DFT results

1. BeCuGaSe3 (No. 9): PET-OMat-S+D3(BJ) (machine-learned potential) bulk modulus 72 GPa
2. V6AlSn (No. 200): GGA-PBEsol net moment 0.15 μB/atom
3. RuO4 (C2/c): SCAN calculated band gap 2.55 eV
4. KRuO3 (Pm-3m): WC (remark: doubtful: it includes the strain energy of another functional's geometry) energy of formation -1.42 eV/atom
5. K2TaAlO6 (No. 225), uniaxial ε_[001] = -4.5%, ε⊥ = 0: r²SCAN calculated band gap 0.00 eV
6. Mn3Pd4In (No. 139): GGA-PBEsol (remark: not the ground state) lattice constant a 4.120 Å, lattice constant c 14.13 Å, density 9.764 g/cm³, mean distance to the nearest neighbour 2.687 Å, shortest distance from In to its first shell of neighbours 2.761 Å, longest distance from In to its first shell of neighbours 2.913 Å
7. ZrV2C2 (No. 71): GGA-PBEsol energy of formation -0.71 eV/atom
8. Y2OS2 (No. 129), in the Bi2OS2 lattice: HISS mean electron mass 0.41 m_e
9. CoAgSn6 (No. 148): r²SCAN density 7.519 g/cm³, mean distance to the nearest neighbour 2.539 Å, lattice constant a 6.418 Å, lattice constant c 16.33 Å, mean distance from the Co site to its 6 nearest neighbours 2.487 Å
10. A15 Nb3Au: PET-OMat-S (machine-learned potential) volume 18.0 Å³/atom; vs measured: volume 17.73 Å³/atom (diffraction)
11. Pd3Sn (No. 225): r²SCAN (remark: doubtful: the cell is unstable against strain in DFT) elastic constant C11 156.0 GPa, elastic constant C12 173.7 GPa, elastic constant C44 80.01 GPa
12. B2Al2NP3 (P3m1), +1% uniaxial strain along [11-20]: GGA-PBEsol volume 13.4 Å³/atom
13. ZrTiNi2Si2 (No. 115): HSE elastic constant C33 291.4 GPa, elastic constant C44 98.27 GPa, Poisson's ratio (Hill average) 0.254, longitudinal speed of sound in a polycrystal 7.187 km/s, transverse speed of sound in a polycrystal 4.125 km/s, elastic Debye temperature 552.6 K
14. LiMgPdSn (P4222): r²SCAN density 6.204 g/cm³, mean distance to the nearest neighbour 2.772 Å, lattice constant a 6.528 Å, lattice constant c 6.441 Å
15. RuSi2 (No. 58), in the CoSi2 lattice: r²SCAN density of states within about 0.4 eV of the Fermi level 0.506 states/eV per atom
16. Fe5Ge (P-3m1): mBEEF density of states within about 0.2 eV of the Fermi level 0.701 states/eV per atom, spin polarisation near the Fermi level -37.41 %, largest spin moment on one atom 2.543 μB
17. Ti6CrSb2 (No. 38): PET-OMat-S (machine-learned potential) energy of formation -0.31 eV/atom
18. Hf2Si3C5 (No. 119): MACE-MPA-0 (machine-learned potential) volume 12.5 Å³/atom
19. Cd3Cu3TeS3Se2 (No. 8): SevenNet-l3i5 (machine-learned potential) volume 24.0 Å³/atom
20. double perovskite Sr2YTaO6: r²SCAN (remark: doubtful) hole mass (harmonic mean over directions) 3.522 m_e
21. MoCo5 (Cmmm), on the lattice of FeCo5: HSE net moment 1.67 μB/atom
22. ZrTe2 (No. 186), uniaxial strain ε = +2.4% along [11-20]: r²SCAN+D3(BJ) lattice constant c 13.65 Å, density 6.011 g/cm³, mean distance to the nearest neighbour 2.897 Å, mean transverse strain -0.547 %; vs measured: unstrained ZrTe2 (P-3m1): density 6.38 g/cm³
23. Tl3Ga5C6 (No. 6): r²SCAN mean distance from the Tl site to its first shell of neighbours 2.308 Å
24. NbVN2 (No. 25): GGA-PBEsol volume 9.5 Å³/atom